{"compound": "VO₂", "system": "(100)-oriented film, about 11 Å thick, with Se for the outermost O", "method": "WC", "total magnetic moment per atom [Bohr magnetons per atom]": 0.35}
{"compound": "RuCoAl₂", "space_group": "P2₁, No. 4", "system": "(001) surface plane, 9.3 Å film", "method": "LDA", "mean nearest-neighbour distance [Å]": 2.399, "film thickness (nucleus to nucleus) [Å]": 7.715, "minimum atomic pair distance r_min [Å]": 2.349}
{"compound": "Ti₄CN₃", "space_group": "C2/m, No. 12", "system": "(010) surface plane, 7.5 Å film", "method": "PBEsol", "remark": "doubtful", "density of states within about 0.2 eV of the Fermi energy [states/eV per atom]": 0.390}
{"compound": "InGa3Se2S2", "space_group": "P3m1", "system": "neutral S-on-Se antisite (next to 3 In), 32-atom cell", "method": "PBE+D3(BJ)", "calculated max. energy gap near E_F [eV]": 0.857, "calculated HOMO-LUMO energy gap ΔE_HL [eV]": 0.857}
{"compound": "hcp Ag", "space_group": "P63/mmc", "system": "(11-20) surface, 8.6 Å film", "method": "PBEsol", "density of states within about 0.2 eV of the Fermi energy [states/eV per atom]": 0.269}
{"compound": "LaBi", "system": "(001)-oriented film, about 10 Å thick, with Ga for the outermost La", "method": "PBE", "density of states within about 0.2 eV of the Fermi energy [states/eV per atom]": 1.057}
{"compound": "1T-HfS₂", "method": "rev-vdW-DF2", "calculated E_gap [eV]": 1.00, "observed": "band gap 2.06 eV (20 K, transmittance and thermoreflectance)"}
{"compound": "MgZnSe₂", "space_group": "P4̄m2, No. 115", "system": "substitutional Fe on the Mg site (Fe_{Mg}), 12.5% Fe", "method": "PBE", "cell length a [Å]": 4.123, "lattice constant c [Å]": 5.878, "mean dopant–neighbour distance over the 4 closest atoms [Å]": 2.467, "ΔV_atom/V_atom [%]": -0.997}
{"compound": "NbMoS₂Se₂", "space_group": "P6̄m2, No. 187", "system": "neutral S on the Se site (S_{Se}), 24-atom cell", "method": "rev-vdW-DF2", "remark": "doubtful", "density of states within about 0.4 eV of the Fermi energy [states/eV per atom]": 0.411}
{"compound": "SrRu₂As₂", "space_group": "I4/mmm, No. 139", "system": "(100) surface plane, 8.3 Å film", "method": "PET-OMat-S (machine-learned potential)", "surface energy [J/m²]": 1.24}
{"compound": "HfPtS₄", "space_group": "P2/m, No. 10", "system": "atomically thin sheet, 1 layer", "method": "PBEsol", "remark": "doubtful: the cell's symmetry or starting geometry may have kept it from a lower structure", "valence band maximum below the vacuum level [eV]": 6.08}
{"compound": "BaTaS₃", "space_group": "P6₃/mmc, No. 194", "system": "(101̄0) surface plane, 17.7 Å film", "method": "PBE", "remark": "doubtful: it includes the strain energy of another functional's geometry", "surface energy [J/m²]": 0.28}
{"compound": "SnSi₅C₄Ge₂", "space_group": "P3m1, No. 156", "system": "substitutional P on the Ge site (P_{Ge}) (3-fold site), 12.5% P", "method": "PBEsol", "density of states within about 0.4 eV of the Fermi energy [states/eV per atom]": 0.187}
{"compound": "Co3Ni2", "space_group": "C2/m", "method": "PBEsol", "E_form [eV atom⁻¹]": 0.00}
{"compound": "Ni₃Sn₂Sb₂", "space_group": "C2/m, No. 12", "system": "substitutional Si on the Sb site (Si_{Sb}), under -1% of biaxial strain in the (001) plane (on the ordered crystal's own axes), 25% Si", "method": "RPBE", "density of states within about 0.4 eV of the Fermi energy [states/eV per atom]": 0.412}
{"compound": "Sn2PbSi", "space_group": "P21/m", "method": "r2SCAN", "calculated E_gap [eV]": 0.00}
{"compound": "Ti₂CSn MAX phase", "system": "substitutional In on the Sn site (In_{Sn}), under +1.6% of biaxial strain in the (0001) plane (on the ordered crystal's own axes), 1 in 8", "method": "optB86b-vdW", "density of states within about 0.4 eV of the Fermi energy [states/eV per atom]": 0.479}
{"compound": "CuPt-ordered Ga₂AsSb", "system": "substitutional Ge on the As site (Ge_{As}), 1 in 7", "method": "PBEsol", "cell length a [Å]": 4.151, "lattice constant c [Å]": 20.56, "mean dopant–neighbour distance over the 4 closest atoms [Å]": 2.452, "ΔV_atom/V_atom [%]": -0.274}
{"compound": "Fe₄SeTe₃", "space_group": "Fmm2, No. 42", "method": "PBEsol", "total magnetic moment per atom [Bohr magnetons per atom]": 0.94}
{"compound": "Ca2NBr", "space_group": "R-3m", "system": "neutral Ca vacancy, under +2.25% of biaxial strain in the (0001) plane (on the ordered crystal's own axes), 28-atom cell, from the pure elements", "method": "PBE+D4", "remark": "doubtful: it includes the strain energy of another functional's geometry", "ΔE_f [eV]": 5.00}
{"compound": "WSe₂", "space_group": "P6₃/mmc, No. 194", "system": "neutral W-site vacancy (V_{W}), under -3% of biaxial strain in the (0001) plane, 24-atom cell, Se-rich", "method": "PBE+D3(BJ)", "ΔE_f [eV]": 3.06}
{"compound": "Ni2P", "space_group": "P-62m", "method": "PBE", "E_form [eV atom⁻¹]": -0.49, "observed": "formation enthalpy -44 kcal/mol (298 K)"}
{"compound": "HfTiSi₂C₄", "space_group": "P3m1, No. 156", "system": "(112̄0) surface plane, 6.5 Å film", "method": "PBE", "CBM depth below vacuum [eV]": 3.10}
{"compound": "MnSnH₃", "space_group": "Cmcm, No. 63", "method": "PBE+D3(BJ)", "cell length a [Å]": 2.975, "lattice constant b [Å]": 13.82, "lattice constant c [Å]": 4.374, "density ρ [g/cm³]": 6.523, "mean nearest-neighbour distance [Å]": 1.749, "average interlayer spacing [Å]": 6.911}